Computed values

With rSCAN, we obtain for fluorite-type Ga<sub>2</sub>Pt a density of states within about 0.2 eV of the Fermi level of 0.350 states/eV per atom and a mean Fermi velocity of 11.45 10⁵ m/s.

Calculations on VAlSr<sub>2</sub>O<sub>6</sub> [P4/mmm] with PET-OMat-S (machine-learned potential) yield a volume of 11.4 Å³/atom.

Calculations on WTiC<sub>2</sub> [P4/mmm] with PBE yield a density of 10.37 g/cm³, a mean distance to the nearest neighbour of 2.160 Å, a lattice constant a of 3.079 Å, a lattice constant c of 4.321 Å and a mean distance from the W site to its 6 nearest neighbours of 2.172 Å.

Calculations on cubic perovskite MgNaF<sub>3</sub> with SevenNet-l3i5 (machine-learned potential) yield a longitudinal speed of sound in a polycrystal of 6.597 km/s, a transverse speed of sound in a polycrystal of 3.838 km/s and an elastic Debye temperature of 548.3 K.

Calculations on GaTiO<sub>3</sub> [R3c] (using the TiInO<sub>3</sub> cell parameters) with PBEsol yield a mean distance to the nearest neighbour of 2.001 Å and a mean distance from the Ga site to its 6 nearest neighbours of 2.185 Å.

With PBE, we obtain for Ba2TiSnO6 [P4/mmm] (remark: doubtful: it includes the strain energy of another functional's geometry) an energy of formation of -2.60 eV/atom.

With PET-OMat-S (machine-learned potential), we obtain for Al<sub>2</sub>In<sub>4</sub>P<sub>3</sub>Sb<sub>3</sub> [P3m1] a volume of 29.2 Å³/atom.

With PBEsol, we obtain for NbV<sub>2</sub>TiO<sub>8</sub> [Pm] (uniaxial strain ε = +1.5% along [001]) a density of states within about 0.4 eV of the Fermi level of 0.319 states/eV per atom, a spin polarisation near the Fermi level of 46.01 %, a largest spin moment on one atom of 0.927 μB, an energy relative to the unstrained cell of 0.394 meV/atom and a uniaxial stress, positive in tension of 0.601 GPa.

Calculations on ordered NiGe<sub>0.375</sub>Si<sub>0.625</sub> [Pm] (biaxial ε<sub>∥</sub> = -2.25%, (001) plane) with PBEsol yield a volume of 12.0 Å³/atom.

With PBEsol, we obtain for ordered In<sub>0.5</sub>Al<sub>0.5</sub>Sb [P-4m2] (biaxial ε<sub>∥</sub> = -1.5%, (001) plane) a volume of 31.1 Å³/atom.

With GFN1-xTB (tight binding), we obtain for AlTi<sub>6</sub>N<sub>7</sub> [C2/m] a shear modulus (Hill average) of 117.4 GPa, a Young's modulus (Hill average) of 299.5 GPa, a Poisson's ratio (Hill average) of 0.276, a longitudinal speed of sound in a polycrystal of 8.175 km/s, a transverse speed of sound in a polycrystal of 4.548 km/s and an elastic Debye temperature of 735.5 K.

With GFN1-xTB (tight binding), we obtain for SnMo<sub>3</sub>S<sub>8</sub> [Pmm2] (remark: doubtful: it relaxed to a cell whose proportions differ from the given one's by over 8%) a density of states within about 0.4 eV of the Fermi level of 0.178 states/eV per atom.

With PBE, we obtain for half-Heusler SnNiTi [F-43m] (biaxial ε<sub>∥</sub> = +1.5%, (001) plane) a density of 6.969 g/cm³, a mean distance to the nearest neighbour of 2.593 Å, a shortest distance from Ni to its first shell of neighbours of 2.593 Å, a longest distance from Ni to its first shell of neighbours of 2.593 Å and a strain normal to the (001) plane of -0.995 %. Experimentally, unstrained SnNiTi (AgAsMg type, F-43m) has a density of 7.14 g/cm³ (powder, X-ray density).

With r²SCAN, we obtain for Al2MnNi [P4/mmm] a net moment of 0.68 μB/atom. When Ni0.5Mn0.5Al (alloy, Pm-3m) is measured, the saturation moment per atom is 0.385 μB (4 K, vibrating sample magnetometry).

With SCAN, we obtain for Sn<sub>3</sub>La<sub>5</sub> [P6<sub>3</sub>/mcm] a computed band gap of 0.00 eV.

With rev-vdW-DF2, we obtain for W2Hf2SeSTe6 [Pm] an energy of formation of -0.47 eV/atom.

With PBE, we obtain for Ba3TiO5 [I4/mcm] (at 4 GPa) a volume of 17.4 Å³/atom.

With revTPSS, we obtain for B2 RuAl [Pm-3m] (+1.2% biaxial strain in the (001) plane) a volume of 13.4 Å³/atom. Measurements on unstrained RuAl (Pm-3m) find a volume of 13.39 Å³/atom (diffraction).

With GW (G₀W₀@LDA), we obtain for wurtzite AlSb a computed band gap of 1.37 eV. Experiment gives AlSb (phase not stated) a band gap of 1.6 eV (indirect, approximate absorption edge, optical absorption).

With PBE, we obtain for Si<sub>3</sub>As<sub>4</sub> [P-43m] (using the Ge<sub>3</sub>As<sub>4</sub> cell parameters) a computed smallest direct gap of 0.693 eV.

Calculations on CoRuSi<sub>4</sub> [R-3m] (at 4 GPa) with PBEsol yield a volume of 13.3 Å³/atom.

With PBE, we obtain for Bi<sub>4</sub>Au [Ccce] a density of 11.18 g/cm³, a mean distance to the nearest neighbour of 2.981 Å, a lattice constant a of 6.714 Å, a lattice constant b of 13.34 Å, a lattice constant c of 6.852 Å and a mean distance from the Bi site to its 4 nearest neighbours of 3.186 Å.

Calculations on MgAgHBr<sub>2</sub> [P2/m] with MACE-MPA-0 (machine-learned potential) yield a lowest optical phonon at the zone centre (negative if imaginary) of 12.97 cm⁻¹.

Calculations on ScGa<sub>3</sub>O<sub>6</sub> [R3] with PBE yield a bulk modulus of 187 GPa.